Calculated properties

## CdMg2O3 in I4/mmm, neutral oxygen vacancy (V_O) (next to 1 Cd and 5 Mg), 30-atom cell
DFT-PBEsol results
calculated widest gap near the Fermi level: 1.858 eV
calculated gap between filled and empty levels: 1.858 eV

## wurtzite ZnO in P63mc, (10-10) surface, 5.6 Å film
DFT-PBEsol results
surface energy: 0.92 J/m2

## Se2Ta in P63/mmc, two-dimensional (2D) nanosheet, 3 layers
optB88-vdW results
work function: 5.57 eV
experiment: Se2Ta (P63/mmc): work function 5.5 eV (film, 4 layers, in-situ ultraviolet photoemission)

## GeSiW in Cm, bismuth-on-germanium substitution (Bi_Ge) (next to 1 Ge, 4 Si and 5 W), 11.1% Bi
LAK results
density of states within about 0.4 eV of the Fermi level: 0.169 states/eV per atom

## MoN2Ta in P63/mmc
DFT-PBE results
remark: without LO-TO splitting
highest zone-center phonon frequency: 614 cm-1

## ordered Bi2S1.5Te1.5 in C2/m, two-dimensional (2D) nanosheet, 2 layers
DFT-HSE06 results
ionization energy: 5.34 eV

## Al5GaP6 in Cm, neutral gallium-on-aluminum antisite defect (Ga_Al) (site 1 of 5), 36-atom cell
DFT-PBE results
calculated widest gap near the Fermi level: 1.813 eV
calculated gap between filled and empty levels: 1.813 eV

## ordered Ta0.5Nb0.5C in P-3m1, (10-10) surface plane, 8.1 Å film
DFT-PBE results
density of states within about 0.2 eV of the Fermi level: 0.382 states/eV per atom

## P2Zr in Pnma, (010) surface plane, 7.0 Å film
DFT-PBEsol results
mean distance to the nearest neighbour: 2.437 Å
distance between the film's outermost nuclei: 5.504 Å
shortest distance between two atoms: 2.273 Å

## Pd in Fm-3m, neutral palladium self-interstitial (Pd_i), 27-atom cell, from the pure elements
DFT-r2SCAN results
formation energy: 6.02 eV

## O2Ti in P3121, (10-11) surface plane, 3.9 Å film
DFT-PBE results
electron affinity: 4.78 eV
experiment: O2Ti (rutile, P42/mnm): electron affinity 4 eV

## Al3Cu2 in C2/m, (010) surface plane, 4.4 Å film
PBE+D3(BJ) results
remark: doubtful: it includes the strain energy of another functional's geometry
surface energy: 1.71 J/m2